Computed values

## delta-Pd2Al3 in P-3m1
DFT-HSE06 results
volume: 15.9 Å³/atom

## Hf2ZrSnS8 in P1, at 1 GPa
r2SCAN+D3(BJ) results
volume: 22.0 Å³/atom

## ScRuZn5 in P4/mmm, -1.2% biaxial strain in the (001) plane
r2SCAN+D3(BJ)-ATM results
volume: 16.3 Å³/atom

## MgCd$_5$S$_6$ in C222
DFT-PBEsol results
volume: 24.4 Å³/atom

## C$_5$H$_5$N$_3$O in P$\bar{1}$
SevenNet-0+D3(BJ) (machine-learned potential) results
remark: doubtful: it relaxed to a cell whose proportions differ from the given one's by over 8%
volume: 9.9 Å³/atom
observed: volume = 9.55 Å³/atom (10 K, diffraction)

## Ge$_2$TiTe$_4$ in C2/m
GAM results
volume: 32.4 Å³/atom

## SrPb$_3$Ti$_4$O$_{12}$ in Amm2
DFT-r2SCAN results
volume: 12.6 Å³/atom

## R-niobium pentoxide
DFT-r2SCAN results
volume: 14.0 Å³/atom
observed: volume = 14.64 Å³/atom (diffraction)

## YbOCl (ytterbium oxychloride) in R$\bar{3}$m, -2% uniaxial strain along [11-20]
r2SCAN+D3(BJ) results
volume: 17.8 Å³/atom

## VWB$_4$ in Pmma
DFT-r2SCAN results
volume: 8.3 Å³/atom

## CoC4N2H4Cl2 in Cmmm
rVV10 results
volume: 11.0 Å³/atom
observed: volume = 11.60 Å³/atom (180 K, diffraction)

## Sr$_2$GeO$_2$Se$_2$ in C2/m
DFT-PBEsol results
volume: 19.7 Å³/atom